First-principles data

We ran MACE-MPA-0 (machine-learned potential) on trigonal Ba3SrNb2O9 [P-3m1] and found that its formation energy per atom is -2.98 eV atom⁻¹.
When tetragonal AuCuFe2As2 [P-4m2] is calculated with DFT-PBE, the a-axis lattice constant is 3.517 Å, the unit-cell parameter c is 7.371 Å, the mass density is 9.509 g/cm^3 and the ⟨dNN⟩ is 2.491 Å.
We ran DFT-PBEsol on monoclinic LiAgP2S6 [C2] and found that its shortest Ag–X distance (X in the first shell) is 2.583 Å and its longest Ag bond length in the first coordination shell is 2.590 Å.
When delta-WN [P-6m2] is calculated with DFT-PBE, the volume per atom is 10.3 A^3/atom. As measured, it has a volume of 10.23 Å³/atom (diffraction).